ZnBeSe2 (No. 8), [010] axis strained uniaxially by -0.8%
functional: PET-OMat-S (machine-learned potential)
volume: 20.2 Å³ per atom

Lu2S3 (Pnma)
functional: MACE-MPA-0+D3(BJ) (machine-learned potential)
volume: 19.6 Å³ per atom

CaH2 (Fm-3m), started as Pbcn
functional: LDA
volume: 12.4 Å³ per atom
experimental value: CaH2 (Pnma): volume 11.98 Å³/atom (diffraction)

Li2SrSiTe4 (No. 23)
functional: PET-MAD-S 1.6 (machine-learned potential)
volume: 29.8 Å³ per atom

In3PAs2 (No. 8)
functional: r²SCAN
volume: 27.5 Å³ per atom

Zn3SSe2 (No. 156)
functional: GGA-PBEsol
volume: 21.3 Å³ per atom

Al4CuRu (No. 12), [100] axis strained uniaxially by +3%
functional: GGA-PBEsol
volume: 14.0 Å³ per atom

AlGa2PAs2 (No. 44), (010) biaxial strain, ε = -3%
functional: LDA
volume: 20.7 Å³ per atom

Hg2Cd2KAs3 (No. 166)
functional: GGA-PBEsol
volume: 26.2 Å³ per atom

SiCl2F3At (No. 64), 0.5 GPa
functional: rVV10
volume: 22.4 Å³ per atom

Si2CGe (No. 26), (100) biaxial strain, ε = -0.5%
functional: r²SCAN
volume: 14.9 Å³ per atom

Bi4In2CuAu (No. 156)
functional: GGA-PBEsol
volume: 26.7 Å³ per atom

ordered Zn0.25Cd0.75S (No. 215)
functional: GGA-PBEsol
volume: 23.1 Å³ per atom

Sr2LaTaO6 (C2/m), -3% biaxial strain in the (001) plane
functional: MACE-MPA-0 (machine-learned potential)
volume: 15.1 Å³ per atom

CsTaSb2O8 (C2/m)
functional: r²SCAN
volume: 19.5 Å³ per atom

Sr3Mg2Ag2Bi4 (P-3m1), -1.2% biaxial strain in the (0001) plane
functional: GGA-PBEsol
volume: 29.8 Å³ per atom

C7H10NO5P (P-1)
functional: r2SCAN+D3(BJ)-ATM
volume: 9.0 Å³ per atom
experimental value: volume 9.23 Å³/atom (100 K, diffraction)

Co7Rh (No. 187), (11-20) biaxial strain, ε = +2.4%
functional: PET-OMat-S (machine-learned potential)
volume: 11.7 Å³ per atom

silicon diselenide (No. 182)
functional: r²SCAN
volume: 34.0 Å³ per atom
experimental value: SiSe2 (Ibam): volume 28.25 Å³/atom (diffraction)

SnVW2Te8 (No. 156)
functional: rev-vdW-DF2
volume: 26.6 Å³ per atom

Cu6Ti2B (No. 225)
functional: r²SCAN
volume: 12.3 Å³ per atom

Pt4MoV (No. 47)
functional: GGA-PBEsol
volume: 14.5 Å³ per atom

Pt4MgCa (No. 216)
functional: SevenNet-0 (machine-learned potential)
volume: 18.3 Å³ per atom

Ni4Pt3Co (No. 123)
functional: SevenNet-l3i5 (machine-learned potential)
volume: 12.7 Å³ per atom

Mn2ZrP2 (No. 139)
functional: optPBE-vdW
volume: 13.5 Å³ per atom

In2Ba3As2P2 (No. 8), (001) biaxial strain, ε = +1.5%
functional: GGA-PBEsol
remark: doubtful: it relaxed to a cell whose proportions differ from the given one's by over 8%
volume: 30.1 Å³ per atom

Al7P6Sb (No. 160)
functional: GFN1-xTB (tight binding)
volume: 21.9 Å³ per atom

TaWNbC3 (P3m1)
functional: MACE-MPA-0 (machine-learned potential)
volume: 11.0 Å³ per atom

cesium tetrafluoroaluminate (No. 123)
functional: GGA-PBEsol
volume: 14.9 Å³ per atom
experimental value: CsAlF4 (P-62m): volume 16.12 Å³/atom (diffraction)

TaGeNi12Ga2 (No. 139)
functional: GGA-PBEsol
volume: 11.2 Å³ per atom

Nb3HfN2 (No. 99)
functional: GGA-PBEsol
volume: 13.4 Å³ per atom

MnGe (P213), -2% biaxial strain in the (111) plane
functional: GGA-PBEsol
volume: 12.5 Å³ per atom